Simulation summary

With r2SCAN meta-GGA, we obtain for zircon-type scandium orthovanadate a shear modulus of 47 GPa and a Young's modulus of 129 GPa.
Calculations on diarsenic triselenide (R3̄m, #166) with r2SCAN+rVV10 yield a shear modulus of 26 GPa and a Young's modulus of 64 GPa. Experiment gives As2Se3 (amorphous) a shear modulus of 8 GPa. Experiment gives As2Se3 (amorphous, glass) a Young's modulus of 18.3 GPa.
Calculations on calcium metavanadate (C2/m, #12) with r2SCAN+rVV10 yield a shear modulus of 27 GPa and a Young's modulus of 64 GPa.
Calculations on RuPS3 (C2/m) with r2SCAN+rVV10 yield a shear modulus of 26 GPa and a Young's modulus of 66 GPa.
Calculations on Be2As2O7 (Cmmm) with GGA-PBEsol yield a shear modulus of 104 GPa and a Young's modulus of 260 GPa.
Calculations on yttrium iron garnet (Ia3̄d, #230) with r2SCAN+U yield a shear modulus of 77 GPa and a Young's modulus of 199 GPa. Experimentally, it has a shear modulus of 78.33 GPa (garnet, cubic, 293 K, Hill average of single-crystal constants, ultrasonic pulse) and a Young's modulus of 200.5 GPa (polycrystal, 295 K).
Calculations on As2 Au1 Cl2 Cu5 Li6 O1 (P4/mmm, #123) with r2SCAN meta-GGA yield a shear modulus of 25 GPa and a Young's modulus of 66 GPa.
With r2SCAN meta-GGA, we obtain for Er1 Mn2 (P6₃/mmc, #194) a shear modulus of 45 GPa and a Young's modulus of 107 GPa.
With r2SCAN+rVV10, we obtain for antimony arsenide (Pbam, #55) a shear modulus of 16 GPa and a Young's modulus of 40 GPa.
With r2SCAN+U, we obtain for Ni2FeRuO6 (R3) a shear modulus of 83 GPa and a Young's modulus of 219 GPa.
Calculations on tenorite (copper monoxide) with r2SCAN+U yield a shear modulus of 29 GPa and a Young's modulus of 80 GPa. Measurements on CuO (C2/c) find a shear modulus of 47 GPa (polycrystal, measured elastic data extrapolated to full density) and a Young's modulus of 125 GPa (polycrystal, measured elastic data extrapolated to full density).
With r2SCAN meta-GGA, we obtain for Co6 Ni1 Si3 Ti2 (P3̄m1, #164) a shear modulus of 102 GPa and a Young's modulus of 263 GPa.